Calculated properties

hexagonal-diamond germanium(0001) surface in P6₃/mmc, hexagonal, H-passivated thin film, t = 10.0 Å | rSCAN | ionisation energy 4.57 eV
layered hexagonal aluminum nitride(101̄0) surface, 17.2 Å slab | PBEsol+D3(BJ) | ionisation energy 4.60 eV [experimental value: AlN (P63mc): ionisation energy = 9.5 eV (air-exposed epitaxial film, unchanged after sputter and anneal, synchrotron ARUPS)]
Cd₂HgSeTe₂(010) surface in Imm2, orthorhombic, 6.9 Å slab | DFT-LDA | ionisation energy 5.37 eV
Li3AuS2 in Ibam, (010) surface, 16.9 Å film | DFT (PBEsol) | ionisation energy 4.08 eV
boron phosphide in P6₃/mmc, hexagonal, two-dimensional crystal, 1-layer slab | DFT-LDA | ionisation energy 5.27 eV
boron nitride(110) surface in F4̄3m, cubic, 16.7 Å slab | DFT (r2SCAN) | ionisation energy 6.95 eV
chalcopyrite silver aluminum telluride(110) surface, 8.8 Å slab | HSE06@PBE | ionisation energy 5.81 eV
WSeTe, two-dimensional crystal | DFT (PBE) (remark: doubtful) | ionisation energy 5.23 eV
CdZn₄Se₅(100) surface in I4̄m2, tetragonal, 8.1 Å slab | vdW-DF-cx | ionisation energy 5.64 eV
monoclinic lanthanum borate(010) surface, 10.3 Å slab | PBE+D4 | ionisation energy 6.41 eV
SnGe₃(112̄0) surface in P3m1, trigonal, H-passivated thin film, t = 8.3 Å | DFT (PBEsol) | ionisation energy 4.62 eV
Ge2SSe in P21/m, sheet, 4 layers | DFT-LDA | ionisation energy 4.87 eV [experimental value: Ge2SSe (alloy, Pnma): ionisation energy = 5.6 eV (XPS)]